Simulation summary

[mBEEF] rhombohedral GeTe, at a pressure of 1 GPa: cell volume per atom = 26 Å^3/atom; vs experimental value: GeTe (Fm-3m) at ambient pressure: volume = 27.27 Å³/atom (diffraction)
[HSE06] NaS [R3m], at the lattice parameters of NaSe: computed minimum direct band gap = 2.183 eV
[HSE06] Sc₂Ni₂Te [P-6m2]: N(E) within ~0.2 eV of EF = 0.667 states/eV per atom
[HSE06] AgCd2GaTe4 [I-42m], +0.5% biaxial strain in the (001) plane: softest optical mode frequency at q = 0 (negative if unstable) = 35.38 cm^-1
[r²SCAN] MgY₂Ag [P4mm]: lattice parameter along the a axis = 3.705 Å, lattice parameter c = 7.483 Å, theoretical density = 5.011 g cm⁻³, mean nearest-neighbour (NN) spacing = 3.100 Å
[HSE06] Fr₂Na₃Cl₅ [C2/m] (remark: doubtful): hole effective mass mh* harmonically averaged over directions = 3.864 m₀
[B1WC] Ga₄AlP₄Sb [Imm2]: computed band gap Eg = 1.5 eV
[PBEsol] MgSc₂SiO₆ [I4/m]: cell volume per atom = 9 Å^3/atom
[r²SCAN] delafossite CuGaO₂, (10-10)-plane biaxial strain: +1%: cell volume per atom = 11 Å^3/atom; vs experimental value: unstrained CuGaO2 (R-3m): volume = 11.32 Å³/atom (diffraction)
[HSE06] Ag₂CdSiSe₃Te [Cm], (100)-plane biaxial strain: +3%: softest optical mode frequency at q = 0 (negative if unstable) = 31.14 cm^-1
[optPBE-vdW] K₄AgCl₅ [R-3m]: ΔEf = -1.9 eV per atom
[PBEsol] CoPt3 [C2/m]: magnetic moment per atom = 0.7 μB/atom; vs experimental value: Co0.25Pt0.75 (Pm-3m): saturation moment per atom = 0.7 μB
[PET-OMat-S (machine-learned potential)] ScTiNi₂ [P4/mmm] (remark: without LO-TO splitting): maximum zone-center phonon frequency (no LO-TO splitting) = 260 cm^-1
[r²SCAN] NaMgHgSb [F-43m]: Tr(κL)/3 at 300 K = 0.645 W/m·K, orientation-averaged phonon thermal conductivity at 300 K for isotopically pure material = 0.647 W/m·K
[r2SCAN50] InAl₃P₃As [P3m1]: computed minimum direct band gap = 4.637 eV
[r²SCAN] ordered In₀.₅Al₀.₅S [P-1] (remark: doubtful): direction-averaged optical dielectric constant = 7.951, static refractive index n(0) averaged over directions = 2.820
[HSE06] TiSiO₄ [P6₃mc]: lattice parameter along the a axis = 5.567 Å, lattice parameter c = 9.077 Å, theoretical density = 1.908 g cm⁻³, mean nearest-neighbour (NN) spacing = 1.646 Å
[LDA] InAlO₃ [R3m] (remark: doubtful): hole effective mass mh* harmonically averaged over directions = 1.432 m₀
[PET-OMat-S (machine-learned potential)] Sr₃Ca₃CoCu₂Al₃ [Cm]: softest optical mode frequency at q = 0 (negative if unstable) = 67.01 cm^-1
[r²SCAN] Y₂Ni₄Ge₂SbAs [Amm2]: computed band gap Eg = 0.0 eV
[PBEsol] Lu₄Ir₂AgAuC₂ [I4/mmm]: ΔEf = -0.6 eV per atom
[EAM (force field)] W [Pm-3n], +1% uniaxial strain along [110], other dimensions held: softest optical mode frequency at q = 0 (negative if unstable) = 93.94 cm^-1
[HSE06+D3(BJ)] HfTi₂S₃Se₃ [P3m1]: computed band gap Eg = 0.6 eV
[vdW-DF-cx] InRh₂NiC [P4/mmm]: N(E) within ~0.2 eV of EF = 0.692 states/eV per atom
[vdW-DF-C09] Ca2Ni3Au [R-3m]: N(E) within ~0.2 eV of EF = 0.819 states/eV per atom
[r2SCAN+D3(BJ)-ATM] Sr₂TaNbF₁₄ [Pm]: hole effective mass mh* harmonically averaged over directions = 4.043 m₀, ω_max(Γ) of the simulation cell = 661.5 cm^-1, ΔH_mix relative to SrTaF₇ (P21/m) and SrNbF₇ (P21/m) = 0.025 meV atom⁻¹
[PBEsol] NbPt [P4/nmm]: computed band gap Eg = 0.0 eV; vs experimental value: NbPt (phase not stated): band gap = 0 eV (a metal, no gap)
[LDA] ordered Mg₀.₅Cd₀.₅Se [P-4m2], (100)-plane biaxial strain: +1.5%: computed band gap Eg = 1.2 eV
[LDA] ordered Sn₀.₄Si₀.₁Ge₀.₅ [Imm2], (010)-plane biaxial strain: -1%: cell volume per atom = 25 Å^3/atom
[PET-MAD-S 1.6 (machine-learned potential)] MgAg2Al2 [C2/m], +1.2% biaxial strain in the (001) plane: cell volume per atom = 18 Å^3/atom
[HSE06] AlCu [P6/mmm], +2.4% [1-100] uniaxial strain: computed band gap Eg = 0.0 eV; vs experimental value: unstrained AlCu (body-centered orthorhombic): band gap = 0 eV (metallic, no gap)
[r²SCAN] LuMo₅ [P4/mmm], [100] axis strained by +1%, remaining dimensions unchanged: softest optical mode frequency at q = 0 (negative if unstable) = 62.86 cm^-1